| Crystal | Space group | Functional | Computed VBM–CBM gap [eV] | experiment |
|---|---|---|---|---|
| manganese orthotellurate | R3, No. 146 | RPBE | 0.00 | Mn3TeO6 (R-3): optical gap = 2.6 eV (from a plot for an indirect gap, at room temperature, by diffuse reflectance, on a powder) |